Simulation summary

We ran r2SCAN meta-GGA on Fe$_5$Rh$_6$Zn (Immm) and found that its V/N is 13.4 Å³ per atom.
When CrW2Se2S4 (R3m) is calculated with HSE06 hybrid DFT, the calculated E$_g$^dir is 0.78 eV and the calculated electronic band gap E$_g$ with SOC included is 0.06 eV.
We ran r2SCAN meta-GGA on Hf$_2$V$_3$Ge (P6$_3$/mmc) and found that its m(Hf) is -0.04 μ_B.
When tetragonal Tl₂EuP₄O₁₂ (I-4, no. 82) is calculated with r2SCAN meta-GGA, the Eu 4f electron count per atom (filled states) is 7.0, the centroid of the occupied Eu 4f PDOS (E$_{VBM}$ = 0) is -0.07 eV, the P 3p electron count per atom (filled states) is 0.8, the centroid of the occupied P 3p PDOS (E$_{VBM}$ = 0) is -9.09 eV, the O 2p electron count per atom (filled states) is 4.5 and the centroid of the occupied O 2p PDOS (E$_{VBM}$ = 0) is -7.42 eV.
When Rb$_6$I$_3$Br$_2$Cl (C2/m) is calculated with r2SCAN+rVV10, the Rb 4p electron count per atom (filled states) is 6.0, the centroid of the occupied Rb 4p PDOS (E$_{VBM}$ = 0) is -9.38 eV, the I 5p electron count per atom (filled states) is 5.7, the centroid of the occupied I 5p PDOS (E$_{VBM}$ = 0) is -0.43 eV, the Br 4p electron count per atom (filled states) is 5.8 and the centroid of the occupied Br 4p PDOS (E$_{VBM}$ = 0) is -1.09 eV.
In experiments on Cs2KCrF6 (Fm-3m), the volume is 18.25 Å³/atom (diffraction). When Cs2KCrF6 (Fm-3m) is calculated with r2SCAN+U, the V/N is 18.2 Å³ per atom.
We ran r2SCAN meta-GGA on CaLaAu$_2$ (Amm2) and found that its Au–Au nearest-neighbor distance is 3.03 angstrom, its shortest Ca–Au distance is 3.09 angstrom and its shortest La–Au distance is 3.11 angstrom.
When Ta6MnFe5 (Immm) is calculated with r2SCAN meta-GGA, the resistivity × MFP, worst axis is 15.7 ×10⁻¹⁶ Ω m² and the transport spin polarization is 26 %.
When MgIn$_6$Sn$_2$ (P-3m1) is calculated with r2SCAN meta-GGA, the resistivity × MFP, worst axis is 30.9 ×10⁻¹⁶ Ω m².
We ran r2SCAN meta-GGA on orthorhombic Nd$_2$TiO$_5$ and found that its B/G ratio is 2.27, its speed of longitudinal sound waves is 6.10 km s⁻¹, its shear-wave speed c$_s$ is 3.21 km s⁻¹, its mean sound velocity v$_m$ is 3.59 km s⁻¹, its θ$_{Debye}$ is 435 K and its κ$_{min}$ is 1.2 W/mK.
We ran r2SCAN meta-GGA on Sc4Ni2Cu (R-3m) and found that its resistivity × MFP, worst axis is 14.7 ×10⁻¹⁶ Ω m².
When Ag7AlF12 (P-1) is calculated with HSE06 hybrid DFT, the calculated E$_g$^dir is 1.19 eV.
We ran r2SCAN meta-GGA on LaPt$_2$ZnGa (I-4m2) and found that its L* (CIELAB colour) is 73, its color coordinate a* is 18, its b* (CIELAB color) is 3 and its CIELAB chroma C* is 18.
When C6H16N4O6 (P21/c) is calculated with r2SCAN+rVV10, the electron m* at 8° relative to the a–b plane normal is 20 m_0, the electron effective mass along b is 29 m_0 and the effective mass of electrons at an angle of 8° to the crystallographic a axis is 44 m_0.
When PuBr$_2$Cl$_6$ (C2/c) is calculated with r2SCAN+rVV10, the effective density of states in the valence band at 300 K is 3.5e+20 cm^-3, the valence-band separation E$_{v1}$ − E$_{v2}$ within the VBM spin channel is 0.17 eV and the magnitude of the VBM offset between spin channels is 0.00 eV.
We ran r2SCAN+rVV10 on SrLa3Sb3 (P213) and found that its magnitude of e²qQ/h at the Sb site is 91.4 MHz and its highest Sb NQR frequency is 27.3 MHz.